First-principles data

Compound; Symmetry; Case; observed; Functional; Result
Ta3AlC2; P63/mmc; -1% biaxial strain in the (0001) plane; unstrained Ta3AlC2 (P63/mmc): a = 3.09, c = 19.16 Å, density 12.2 g/cm³ (theoretical density from lattice parameters); DFT-PBEsol; "lattice constant a 3.046 Å; lattice constant c 19.26 Å; density 12.74 g/cm³; mean distance to the nearest neighbour 2.285 Å; shortest distance from Al to its first shell of neighbours 2.842 Å; longest distance from Al to its first shell of neighbours 3.046 Å"
Cd2ZnTe3; No. 44; -0.75% uniaxial deformation along [001]; -; DFT-PBEsol; "lattice constant a 4.489 Å; lattice constant b 13.49 Å; lattice constant c 6.316 Å; density 5.842 g/cm³; mean distance to the nearest neighbour 2.688 Å; shortest distance from Zn to its first shell of neighbours 2.625 Å"
ordered Ta0.5Nb0.5Sb; No. 44; (100) in-plane biaxial strain of -1.6%; -; DFT-PBEsol; "lattice constant a 3.752 Å; lattice constant b 3.646 Å; lattice constant c 11.90 Å; density 10.56 g/cm³; mean distance to the nearest neighbour 2.759 Å; shortest distance from Nb to its first shell of neighbours 2.761 Å"
PdAu4; C2/m; -3% biaxial strain in the (010) plane; -; DFT-PBEsol; "lattice constant a 9.148 Å; lattice constant b 3.065 Å; lattice constant c 6.745 Å; density 18.19 g/cm³; mean distance to the nearest neighbour 2.759 Å; shortest distance from Pd to its first shell of neighbours 2.773 Å"
CuZn; No. 166; -; CuZn (zhanghengite, Pm-3m): density 8.32 g/cm³ (calculated from X-ray cell); DFT-PBEsol; "lattice constant a 2.620 Å; lattice constant c 12.47 Å; density 8.665 g/cm³; mean distance to the nearest neighbour 2.571 Å; shortest distance from Zn to its first shell of neighbours 2.571 Å; longest distance from Zn to its first shell of neighbours 2.620 Å"
Li2BiCl5; No. 87; -; -; DFT (LDA); "lattice constant a 8.142 Å; lattice constant c 5.470 Å; density 3.665 g/cm³; mean distance to the nearest neighbour 2.393 Å"
PbSi4C5; No. 160; (0001) in-plane biaxial strain of +2.4%; -; DFT-PBE; "lattice constant a 3.290 Å; lattice constant c 39.79 Å; density 5.069 g/cm³; mean distance to the nearest neighbour 1.923 Å; shortest distance from Si to its first shell of neighbours 1.849 Å; longest distance from Si to its first shell of neighbours 1.994 Å"
Hf2S; No. 194; -; a = 3.377, c = 11.851 Å (powder, X-ray diffraction), density 11 g/cm³ (x-ray); DFT-PBE; "lattice constant a 3.386 Å; lattice constant c 11.81 Å; density 11.02 g/cm³; mean distance to the nearest neighbour 2.633 Å; shortest distance from S to its first shell of neighbours 2.633 Å; longest distance from S to its first shell of neighbours 2.633 Å"
TaWC2; No. 25; (001) in-plane biaxial strain of +1%; -; DFT-r2SCAN; "lattice constant a 2.885 Å; lattice constant b 3.009 Å; lattice constant c 5.127 Å; density 14.51 g/cm³; mean distance to the nearest neighbour 2.227 Å; shortest distance from C to its first shell of neighbours 2.202 Å"
ordered PbGe0.5Si2.5; No. 8; -3% uniaxial deformation along [010]; -; DFT-r2SCAN; "lattice constant a 8.190 Å; lattice constant b 8.022 Å; lattice constant c 5.901 Å; density 5.375 g/cm³; mean distance to the nearest neighbour 2.451 Å; shortest distance from Si to its first shell of neighbours 2.388 Å"
Pb2Sn2Se3S; I4/mmm; at 2 GPa; -; DFT-r2SCAN; "lattice constant a 5.982 Å; lattice constant c 11.98 Å; density 7.132 g/cm³; mean distance to the nearest neighbour 2.964 Å; shortest distance from S to its first shell of neighbours 2.918 Å; longest distance from S to its first shell of neighbours 2.991 Å"
ordered Ge0.5Si0.5O2; No. 4; (001) in-plane biaxial strain of +0.8%; -; DFT-PBEsol; "lattice constant a 5.039 Å; lattice constant b 5.077 Å; lattice constant c 7.033 Å; density 3.040 g/cm³; mean distance to the nearest neighbour 1.665 Å; shortest distance from Ge to its first shell of neighbours 1.741 Å"
ordered W0.5Mo0.5SiC2; No. 156; P3m1 chemical order, 20% hetero-pairs; -; DFT-PBEsol; "lattice constant a 3.092 Å; lattice constant c 11.02 Å; density 6.993 g/cm³; mean distance to the nearest neighbour 1.918 Å"
VCd7Ge; No. 65; -; -; DFT-PBE; "lattice constant a 9.510 Å; lattice constant b 16.43 Å; lattice constant c 5.016 Å"
Cu6AlGa; Pmm2; at 15 GPa; -; DFT-PBEsol; "lattice constant a 4.076 Å; lattice constant b 5.012 Å; lattice constant c 4.335 Å; density 8.962 g/cm³; mean distance to the nearest neighbour 2.493 Å; shortest distance from Cu to its first shell of neighbours 2.491 Å"
ReMoO5; Cc; -; -; DFT-PBE; "lattice constant a 12.72 Å; lattice constant b 4.855 Å; lattice constant c 5.439 Å; density 7.304 g/cm³; mean distance to the nearest neighbour 1.887 Å; β of the conventional cell 101.4 °"